DFT results

cubic EuTiO3 by r2SCAN => incompressibility 196 GPa [measured: bulk modulus 180.9 GPa (cubic perovskite, powder, 300 K, high-pressure x-ray diffraction)]